DFT results

According to PBEsol, BPO$_{4}$ (P3$_{2}$21) (under 15 GPa pressure) has a V/N of 8.5 Å³/atom. In experiments on BPO4 (P3121) at ambient pressure, the volume is 9.48 Å³/atom (diffraction).
At the PBE+D3(BJ) level, VAsBr (P3m1) shows a V/N of 19.4 Å³/atom.
At the PBEsol level, ordered ZnSe$_{0.5}$Te$_{0.5}$ (R$\bar{3}$m) shows a V/N of 20.4 Å³/atom.
At the PBE level, AlGaAsSb (R3m) (under uniaxial strain of +1.5% in the [0001] direction) shows a V/N of 27.0 Å³/atom.
According to MACE-MPA-0 (machine-learned potential), the Fe-Ni-Bi compound FeNiBi$_{2}$ (Cmmm) (under uniaxial strain of +2.4% in the [100] direction) has a V/N of 20.5 Å³/atom.
At the PET-MAD-S 1.6 (machine-learned potential) level, Pb$_{3}$CGe$_{2}$ (Cm) shows a V/N of 27.3 Å³/atom.
According to PBE, delafossite CrAgO$_{2}$ (remark: not the ground state) has a V/N of 12.3 Å³/atom. In experiments on it, the volume is 11.90 Å³/atom (diffraction).
According to PBEsol, In3Al4P3As4 (R3m) (at 3 GPa) has a V/N of 23.0 Å³/atom.
According to PBEsol, Zr$_{3}$Ge$_{2}$SiN$_{8}$ (Pm) has a V/N of 14.2 Å³/atom.
At the PBE+U level, Mn2Sb2Al2O9 (Pbam) shows a V/N of 12.9 Å³/atom.
At the GFN1-xTB (tight binding) level, the indium gallium phosphide In$_{3}$Ga$_{4}$P$_{7}$ (R3m) (-4.5% (0001) biaxial strain) shows a V/N of 22.4 Å³/atom.
At the PBE+U level, Co2Bi3O7 (Cmc21) shows a V/N of 13.6 Å³/atom.
At the PET-OMAD-S (machine-learned potential) level, Cs4HgP2 (R-3m) shows a V/N of 42.9 Å³/atom.
According to r²SCAN, Li$_{4}$GeCO$_{6}$ (C2) (under 4 GPa pressure) has a V/N of 9.2 Å³/atom.
At the PET-MAD-S 1.6 (machine-learned potential) level, tetragonal WO3 (P4/ncc) shows a V/N of 13.6 Å³/atom. Experimentally, it has a volume of 13.74 Å³/atom (diffraction).
At the PBE level, TaCr7Co4As12 (Pm) shows a V/N of 15.0 Å³/atom.
At the PET-OMat-S (machine-learned potential) level, the Mn-Ru-Co compound MnRu$_{2}$Co (P3m1) shows a V/N of 12.3 Å³/atom.
At the r²SCAN level, orthorhombic OsB2 (Pmmn) (at 12 GPa) shows a V/N of 8.9 Å³/atom. Measurements on OsB2 (Pmmn) at ambient pressure find a volume of 9.18 Å³/atom (diffraction).
At the PBE level, the strontium tin lead oxide Sr$_{2}$SnPbO$_{6}$ (P4/mmm) shows a V/N of 14.8 Å³/atom.
According to PBE, HfZr3O8 (P-4m2) (+2.4% uniaxial strain along [110]) has a V/N of 11.7 Å³/atom.
According to MACE-MPA-0 (machine-learned potential), the Co-Pt-Pd-Ni compound Co$_{2}$PtPd$_{3}$Ni$_{6}$ (Pmm2) has a V/N of 12.6 Å³/atom.
At the PBE level, paraelectric LiNbO3 (R-3c) shows a V/N of 11.0 Å³/atom. Experimentally, it has a volume of 10.29 Å³/atom (diffraction).
According to r²SCAN, Pt$_{4}$GeV (P$\bar{6}$m2) (-2.4% (0001) biaxial strain) has a V/N of 14.8 Å³/atom.
According to PET-MAD-S 1.6+D3(BJ) (machine-learned potential), BiSbSeTe$_{2}$ (R3m) (under uniaxial strain of +1.2% in the [0001] direction) has a V/N of 31.9 Å³/atom.
At the PBE level, Ge3Si3N8 (R3) shows a V/N of 10.7 Å³/atom.
At the PBEsol level, HfTiN2 (P4/mmm) (-0.8% uniaxial strain along [110]) shows a V/N of 10.4 Å³/atom.
At the PBEsol level, the yttrium lutetium chloride YLuCl$_{6}$ (P$\bar{6}$) shows a V/N of 22.8 Å³/atom.
At the PBEsol level, tetrataenite (FeNi) (under 6 GPa pressure) shows a V/N of 10.5 Å³/atom. In experiments on FeNi (P4/mmm) at ambient pressure, the volume is 11.49 Å³/atom (diffraction).
At the PBE level, the bismuth ruthenium iron oxide Bi$_{2}$RuFeO$_{6}$ (R3) (+2% (0001) biaxial strain) (remark: doubtful) shows a V/N of 13.0 Å³/atom.
At the MACE-MPA-0 (machine-learned potential) level, ReNi4 (I4/m) shows a V/N of 11.7 Å³/atom.
According to MACE-MPA-0 (machine-learned potential), the Ag-Au-Sn compound AgAu$_{2}$Sn (F$\bar{4}$3m) has a V/N of 19.7 Å³/atom.
According to r2SCAN+D3(BJ), SbB$_{5}$N$_{6}$ (P$\bar{6}$m2) has a V/N of 10.9 Å³/atom.